First-principles data

1. anatase (TiO2), external pressure of 7.5 GPa: PET-OMAD-S (machine-learned potential) (remark: without LO-TO splitting) ω_max(Γ) 640 cm⁻¹; vs experiment: TiO2 (anatase, I41/amd) at ambient pressure: highest zone-centre phonon 639 cm⁻¹ (powder, Raman)
2. antifluorite Mg2Sn [Fm-3m], at 1 GPa: GGA-PBEsol (remark: without LO-TO splitting) ω_max(Γ) 224 cm⁻¹; vs experiment: Mg2Sn (antifluorite, Fm-3m) at ambient pressure: highest zone-centre phonon 221 cm⁻¹ (ceramic, 300 K, Raman spectroscopy)
3. ZnSiN2 [P3m1, trigonal]: GGA-PBEsol (remark: without LO-TO splitting) ω_max(Γ) 1005 cm⁻¹
4. FeB-type TiSi [Pnma]: GGA-PBEsol (remark: without LO-TO splitting) ω_max(Γ) 465 cm⁻¹
5. TiSi2C3 [P3m1, trigonal], -0.75% biaxial strain parallel to (0001): GGA-PBEsol (remark: without LO-TO splitting) ω_max(Γ) 823 cm⁻¹
6. antifluorite Na2Te: GGA-PBEsol (remark: without LO-TO splitting) ω_max(Γ) 156 cm⁻¹
7. W5Nb3 [R32, rhombohedral]: r²SCAN (remark: without LO-TO splitting) ω_max(Γ) 271 cm⁻¹
8. AgCuAl2 [P-6m2, hexagonal]: EAM (force field) (remark: doubtful: it relaxed to a cell whose proportions differ from the given one's by over 8%; without LO-TO splitting) ω_max(Γ) 275 cm⁻¹
9. wurtzite ZnSe [P63mc, hexagonal]: GGA-PBEsol (remark: without LO-TO splitting) ω_max(Γ) 214 cm⁻¹; vs experiment: ZnSe (zinc blende, F-43m): highest zone-centre phonon 205 cm⁻¹ (powder, 300 K, Raman scattering)
10. CaGe [Cmcm, orthorhombic]: PET-OMAD-S (machine-learned potential) (remark: without LO-TO splitting) ω_max(Γ) 218 cm⁻¹
11. HfV3N4 [P4/mmm]: GGA-PBEsol (remark: without LO-TO splitting) ω_max(Γ) 671 cm⁻¹
12. Ga2AlNAs2 [I-4m2, tetragonal], -1% biaxial strain parallel to (001): GGA-PBEsol (remark: without LO-TO splitting) ω_max(Γ) 466 cm⁻¹